Simulation summary

Ir₅RhSi₄ (C2/m)
functional: PBEsol
longitudinal speed of sound in a polycrystal: 5.402 km/s
transverse speed of sound in a polycrystal: 2.825 km/s
elastic Debye temperature: 390.9 K

caesium orthovanadate (I4̄2m)
functional: r²SCANh
calculated smallest direct gap: 4.509 eV

Hf₂TaNbSi₂ (Immm)
functional: HISS
density of states within about 0.4 eV of the Fermi level: 0.325 states/eV per atom

ordered Si₀.₅Ge₀.₅ (Fmmm), -0.5% biaxial strain in the (001) plane
functional: r²SCANh
calculated smallest direct gap: 0.806 eV

Ag₂B₂Te₃Se (C2)
functional: PBEsol
hole mass (harmonic mean over directions): 0.189 m_e
shear modulus (Hill average): 23.53 GPa
Young's modulus (Hill average): 62.64 GPa
highest zone-centre vibration of the computed cell: 556.4 cm⁻¹
Poisson's ratio (Hill average): 0.331
longitudinal speed of sound in a polycrystal: 3.758 km/s

Cu₄Zn₂Si₂Se₅S₃ (P1)
functional: LDA
calculated band gap: 0.65 eV

MgMn₄Se₂Te₃ (I4̄m2)
functional: HISS
largest spin moment on one atom: 4.740 μB

Ti3WZn2 (P4/mmm)
functional: r2SCAN
density: 8.110 g/cm³
mean distance to the nearest neighbour: 2.718 Å
lattice constant a: 3.189 Å
lattice constant c: 9.228 Å
mean distance from the Zn site to its 14 nearest neighbours: 2.920 Å

Nb2Mn3Sn (R-3m)
functional: PBEsol
elastic constant C13: 132.7 GPa
elastic constant C33: 350.6 GPa
elastic constant C44: 91.85 GPa
largest spin moment on one atom: 1.194 μB
Poisson's ratio (Hill average): 0.318
longitudinal speed of sound in a polycrystal: 6.021 km/s

δ-Al₃Ni₂, -1% uniaxial strain along [11-20]
functional: r2SCAN
lattice constant a: 4.006 Å
lattice constant c: 4.870 Å
density: 4.899 g/cm³
mean distance to the nearest neighbour: 2.414 Å
shortest distance from Ni to its first shell of neighbours: 2.406 Å
longest distance from Ni to its first shell of neighbours: 2.726 Å
measured: unstrained Al3Ni2 (P-3m1): density 4.9 g/cm³; unstrained Al3Ni2 (D5_13, P-3m1): a = 4.036, c = 4.897 Å

LiMgGaO₃ (Imm2)
functional: r²SCAN+rVV10
remark: doubtful
hole mass (harmonic mean over directions): 1.543 m_e

WAl (P4/nmm), on the lattice of WSi
functional: LAK
calculated band gap: 0.00 eV

Ti3VO6 (R3)
functional: PET-OMat-S (machine-learned potential)
volume: 10.7 Å³ per atom

BaLaPd₆Au₄ (Immm)
functional: PBEsol
remark: without LO-TO splitting
highest zone-center phonon: 227 cm⁻¹

Ba2HfSe4 (I4/mmm)
functional: PBEsol
remark: without LO-TO splitting
highest zone-center phonon: 244 cm⁻¹

chalcopyrite CuGaS2 (I-42d)
functional: LDA
volume: 17.9 Å³ per atom
measured: volume 18.75 Å³/atom (diffraction)

Hf₂Sb (I4/mmm)
functional: PBEsol
resistivity from phonons at 300 K (in the basal plane): 47.88 μΩ cm
resistivity from phonons at 300 K (along c): 24.52 μΩ cm
electron-phonon coupling constant λ: 0.449
electrons' mean free path at 300 K: 3.951 nm

BeCuP (F4̄3m)
functional: PBEsol+D3(BJ)
formation energy: -0.12 eV per atom

Heusler MnCo2Si (Fm-3m)
functional: v2-sregTM
density of states within about 0.2 eV of the Fermi level: 0.313 states/eV per atom
mean Fermi velocity: 5.010 10⁵ m/s
spin polarisation near the Fermi level: 99.99 %
largest spin moment on one atom: 2.968 μB
measured: ordered moment 3.57 μB (Heusler, for Mn)

zinc-blende boron monoarsenide, +0.8% uniaxial strain along [110]
functional: PBEsol
energy relative to the unstrained cell: 0.801 meV/atom
uniaxial stress, positive in tension: 2.394 GPa

ordered Ga₀.₅Al₀.₅N (P4/nmm), at 4 GPa
functional: r2SCAN
change in volume: -1.477 %

CdSiN₂ (I4̄2d)
functional: MACE-MPA-0+D3(BJ) (machine-learned potential)
volume: 11.8 Å³ per atom

zinc(II) sulfide (P6₃mc), -0.5% uniaxial strain along [1-100]
functional: HSE06
calculated band gap: 3.28 eV
measured: unstrained ZnS (phase not stated): band gap 3.68 eV (bulk, approximate value)

Cr3Si-type Nb₃Si
functional: PBEsol
density of states within about 0.2 eV of the Fermi level: 1.300 states/eV per atom